{"formula": "CdCl2-type CoCl2", "xc": "rev-vdW-DF2", "V/N [Å3/atom]": 19.9, "lab value": "volume = 21.09 Å³/atom (diffraction)"}
{"formula": "AlGa3As4", "sg": "#8", "case": "(010) face, 4.1 Å thick layer", "xc": "AM05", "remark": "doubtful: it includes the strain energy of another functional's geometry", "γ_surf [J m-2]": 0.54}
{"formula": "orthorhombic SnSe", "sg": "#62", "case": "2D form, 3 layers thick", "xc": "r2SCAN", "calculated energy gap [eV]": 0.98, "lab value": "SnSe (alpha phase, Pnma): band gap = 1.4 eV (few layers, film, 6 layers, 4.2 K, scanning tunneling spectroscopy)"}
{"formula": "bulk Janus 3R-MoSSe", "case": "2D form, 3 layers thick", "xc": "HSE06", "calculated minimum direct band gap [eV]": 1.136}